Simulation summary

Ni₂CrO₅ (space group Cmcm, #63) / PBE+U / formation energy -1.29 eV per atom
PtNi3Si4 (space group P4mm) / PBE / formation energy -0.46 eV per atom
PtCo2Al6 (space group Immm) / r²SCAN (remark: doubtful: it includes the strain energy of another functional's geometry) / formation energy -0.47 eV per atom
TiW₂MoSi₈ (space group Cmmm, #65) / PBE (remark: doubtful: it includes the strain energy of another functional's geometry) / formation energy -0.40 eV per atom
ordered Ga₀.₂₅Al₀.₇₅P₀.₅Sb₀.₅ (space group R3m, #160) / SevenNet-l3i5 (machine-learned potential) / formation energy -0.30 eV per atom
HfTiO4 (space group P-4m2) / PW91 (remark: doubtful: it includes the strain energy of another functional's geometry) / formation energy -3.28 eV per atom [lab value: HfTiO4 (orthorhombic alpha-PbO2 type, disordered, Pbcn): formation enthalpy = -2034 kJ/mol (powder, 298 K, oxide-melt solution calorimetry with tabulated oxide enthalpies)]
B2 FeCo (space group Pm3̄m, #221) / PET-OMat-S (machine-learned potential) / formation energy -0.06 eV per atom
WCo₃Si₈ (space group Cmmm, #65) / PBE / formation energy -0.22 eV per atom